## Sr2Ir2In [C2/c]
r2SCAN results
unscreened plasma energy of the conduction electrons: 2.62 eV
smallest eigenvalue of the unscreened plasma frequency tensor: 1.97 eV
lowest bulk plasmon energy: 11.38 eV
absorptance averaged over the solar spectrum in the opaque limit: 52 %
fraction of daylight transmitted by a 10-nm-thick film: 28 %
energy width ΔE of the hyperbolic window: 0.00 eV

## Y₄RuZn₃ [P4/mmm, tetragonal]
r2SCAN results
unscreened plasma energy of the conduction electrons: 4.03 eV
smallest eigenvalue of the unscreened plasma frequency tensor: 3.60 eV
lowest bulk plasmon energy: 12.78 eV
Q_LSP (−ε′/ε″) at 633 nm: 0.02
absorptance averaged over the solar spectrum in the opaque limit: 46 %
fraction of daylight transmitted by a 10-nm-thick film: 30 %

## PaMn2Si2C [P4/mmm]
r2SCAN results
unscreened plasma energy of the conduction electrons: 2.61 eV
lowest bulk plasmon energy: 18.09 eV
absorptance averaged over the solar spectrum in the opaque limit: 47 %
fraction of daylight transmitted by a 10-nm-thick film: 30 %
avg. Im ε_inter for λ from 800 to 2500 nm: 37

## vanadium disilicide (VSi₂) [I4/mmm, tetragonal]
r2SCAN results
unscreened plasma energy of the conduction electrons: 4.97 eV
smallest eigenvalue of the unscreened plasma frequency tensor: 4.41 eV
absorptance averaged over the solar spectrum in the opaque limit: 52 %
fraction of daylight transmitted by a 10-nm-thick film: 28 %
energy width ΔE of the hyperbolic window: 0.00 eV
avg. Im ε_inter for λ from 800 to 2500 nm: 18
expt.: VSi2 (P6222): plasma energy = 2.75 eV (Drude fit to optical constants)

## PdPtAgB [R3m, rhombohedral]
r2SCAN results
unscreened plasma energy of the conduction electrons: 5.13 eV
smallest eigenvalue of the unscreened plasma frequency tensor: 4.65 eV
lowest bulk plasmon energy: 21.41 eV
Q_LSP (−ε′/ε″) at 633 nm: 0.39
absorptance averaged over the solar spectrum in the opaque limit: 41 %
fraction of daylight transmitted by a 10-nm-thick film: 32 %

## Re6IrPd [P-6m2]
r2SCAN results
unscreened plasma energy of the conduction electrons: 4.98 eV
smallest eigenvalue of the unscreened plasma frequency tensor: 4.61 eV
lowest bulk plasmon energy: 14.17 eV
absorptance averaged over the solar spectrum in the opaque limit: 40 %
fraction of daylight transmitted by a 10-nm-thick film: 15 %
energy width ΔE of the hyperbolic window: 0.00 eV

## Cu₂InSn₂ [C2/c, monoclinic]
r2SCAN results
unscreened plasma energy of the conduction electrons: 5.54 eV
smallest eigenvalue of the unscreened plasma frequency tensor: 5.40 eV
lowest bulk plasmon energy: 12.90 eV
Q_LSP (−ε′/ε″) at 633 nm: 1.1
absorptance averaged over the solar spectrum in the opaque limit: 20 %
fraction of daylight transmitted by a 10-nm-thick film: 14 %

## La₂PdSi [Amm2, orthorhombic]
r2SCAN results
unscreened plasma energy of the conduction electrons: 1.75 eV
smallest eigenvalue of the unscreened plasma frequency tensor: 1.27 eV
lowest bulk plasmon energy: 12.53 eV
absorptance averaged over the solar spectrum in the opaque limit: 46 %
fraction of daylight transmitted by a 10-nm-thick film: 31 %
energy width ΔE of the hyperbolic window: 0.00 eV

## HfAg [P4/nmm, tetragonal]
r2SCAN results
unscreened plasma energy of the conduction electrons: 4.40 eV
smallest eigenvalue of the unscreened plasma frequency tensor: 3.81 eV
lowest bulk plasmon energy: 11.94 eV
absorptance averaged over the solar spectrum in the opaque limit: 46 %
fraction of daylight transmitted by a 10-nm-thick film: 18 %
energy width ΔE of the hyperbolic window: 0.00 eV

## Mg3TiPd2 [Fd-3m]
r2SCAN results
unscreened plasma energy of the conduction electrons: 2.65 eV
lowest bulk plasmon energy: 10.64 eV
Q_LSP (−ε′/ε″) at 633 nm: 0.07
absorptance averaged over the solar spectrum in the opaque limit: 38 %
fraction of daylight transmitted by a 10-nm-thick film: 16 %
avg. Im ε_inter for λ from 800 to 2500 nm: 38

## Zr₂Ti₃Co₂ [C2/m, monoclinic]
r2SCAN results
unscreened plasma energy of the conduction electrons: 2.96 eV
smallest eigenvalue of the unscreened plasma frequency tensor: 2.49 eV
lowest bulk plasmon energy: 16.16 eV
Q_LSP (−ε′/ε″) at 633 nm: 0.02
absorptance averaged over the solar spectrum in the opaque limit: 40 %
fraction of daylight transmitted by a 10-nm-thick film: 18 %

## Sr₃Mg₇Au₄ [C2/m, monoclinic]
r2SCAN results
unscreened plasma energy of the conduction electrons: 4.02 eV
smallest eigenvalue of the unscreened plasma frequency tensor: 3.06 eV
lowest bulk plasmon energy: 9.06 eV
Q_LSP (−ε′/ε″) at 633 nm: 1.3
absorptance averaged over the solar spectrum in the opaque limit: 24 %
fraction of daylight transmitted by a 10-nm-thick film: 36 %

## Hf₃Zr₃GeSb₂ [P6̄2m, hexagonal]
r2SCAN results
unscreened plasma energy of the conduction electrons: 1.81 eV
smallest eigenvalue of the unscreened plasma frequency tensor: 1.74 eV
lowest bulk plasmon energy: 17.59 eV
Q_LSP (−ε′/ε″) at 633 nm: 0.18
absorptance averaged over the solar spectrum in the opaque limit: 44 %
fraction of daylight transmitted by a 10-nm-thick film: 26 %

## La2MgNi [P4/mmm]
r2SCAN results
unscreened plasma energy of the conduction electrons: 3.98 eV
smallest eigenvalue of the unscreened plasma frequency tensor: 3.44 eV
lowest bulk plasmon energy: 10.98 eV
Q_LSP (−ε′/ε″) at 633 nm: 0.21
absorptance averaged over the solar spectrum in the opaque limit: 40 %
fraction of daylight transmitted by a 10-nm-thick film: 25 %

## Hf₈Pd₃Cu [P4/mmm, tetragonal]
r2SCAN results
unscreened plasma energy of the conduction electrons: 3.77 eV
smallest eigenvalue of the unscreened plasma frequency tensor: 2.60 eV
lowest bulk plasmon energy: 13.37 eV
Q_LSP (−ε′/ε″) at 633 nm: 0.01
absorptance averaged over the solar spectrum in the opaque limit: 42 %
fraction of daylight transmitted by a 10-nm-thick film: 20 %

## CaY₃Se₄ [Cmmm, orthorhombic]
r2SCAN results
unscreened plasma energy of the conduction electrons: 4.92 eV
smallest eigenvalue of the unscreened plasma frequency tensor: 4.60 eV
lowest bulk plasmon energy: 2.39 eV
above-plasmon transparency window width: 1.09 eV
Q_LSP (−ε′/ε″) at 633 nm: 1.6
absorptance averaged over the solar spectrum in the opaque limit: 38 %

## MgHf₅Ru₆ [Immm, orthorhombic]
r2SCAN results
unscreened plasma energy of the conduction electrons: 4.85 eV
smallest eigenvalue of the unscreened plasma frequency tensor: 4.62 eV
lowest bulk plasmon energy: 13.05 eV
absorptance averaged over the solar spectrum in the opaque limit: 48 %
fraction of daylight transmitted by a 10-nm-thick film: 24 %
energy width ΔE of the hyperbolic window: 0.00 eV

## Mg2Ag2Au3 [C2/m]
r2SCAN results
unscreened plasma energy of the conduction electrons: 6.93 eV
smallest eigenvalue of the unscreened plasma frequency tensor: 6.30 eV
Q_LSP (−ε′/ε″) at 633 nm: 1.9
absorptance averaged over the solar spectrum in the opaque limit: 21 %
fraction of daylight transmitted by a 10-nm-thick film: 36 %
energy width ΔE of the hyperbolic window: 0.00 eV

## CaRuRhC₂ [I4̄m2, tetragonal]
r2SCAN results
unscreened plasma energy of the conduction electrons: 3.83 eV
smallest eigenvalue of the unscreened plasma frequency tensor: 3.40 eV
lowest bulk plasmon energy: 12.76 eV
absorptance averaged over the solar spectrum in the opaque limit: 58 %
fraction of daylight transmitted by a 10-nm-thick film: 35 %
energy width ΔE of the hyperbolic window: 0.00 eV

## MgSn₅ [C2/m, monoclinic]
r2SCAN results
unscreened plasma energy of the conduction electrons: 8.31 eV
smallest eigenvalue of the unscreened plasma frequency tensor: 7.11 eV
lowest bulk plasmon energy: 13.23 eV
Q_LSP (−ε′/ε″) at 633 nm: 1.7
absorptance averaged over the solar spectrum in the opaque limit: 13 %
fraction of daylight transmitted by a 10-nm-thick film: 11 %

## TiNb₁₂Al₃ [Pmmm, orthorhombic]
r2SCAN results
unscreened plasma energy of the conduction electrons: 3.00 eV
lowest bulk plasmon energy: 19.22 eV
Q_LSP (−ε′/ε″) at 633 nm: 0.19
absorptance averaged over the solar spectrum in the opaque limit: 34 %
fraction of daylight transmitted by a 10-nm-thick film: 17 %
energy width ΔE of the hyperbolic window: 0.00 eV

## La₄Bi₂SbSe [P2/m, monoclinic]
r²SCAN+rVV10 results
unscreened plasma energy of the conduction electrons: 3.01 eV
lowest bulk plasmon energy: 0.84 eV
above-plasmon transparency window width: 0.24 eV
absorptance averaged over the solar spectrum in the opaque limit: 64 %
fraction of daylight transmitted by a 10-nm-thick film: 41 %
energy width ΔE of the hyperbolic window: 0.00 eV

## SrNi₂Ga₂ [Fddd, orthorhombic]
r2SCAN results
unscreened plasma energy of the conduction electrons: 3.38 eV
smallest eigenvalue of the unscreened plasma frequency tensor: 3.02 eV
lowest bulk plasmon energy: 12.94 eV
Q_LSP (−ε′/ε″) at 633 nm: 0.53
absorptance averaged over the solar spectrum in the opaque limit: 39 %
fraction of daylight transmitted by a 10-nm-thick film: 40 %

## MoFeSb [F4̄3m, cubic]
r2SCAN results
unscreened plasma energy of the conduction electrons: 2.55 eV
lowest bulk plasmon energy: 19.95 eV
absorptance averaged over the solar spectrum in the opaque limit: 47 %
fraction of daylight transmitted by a 10-nm-thick film: 19 %
avg. Im ε_inter for λ from 800 to 2500 nm: 15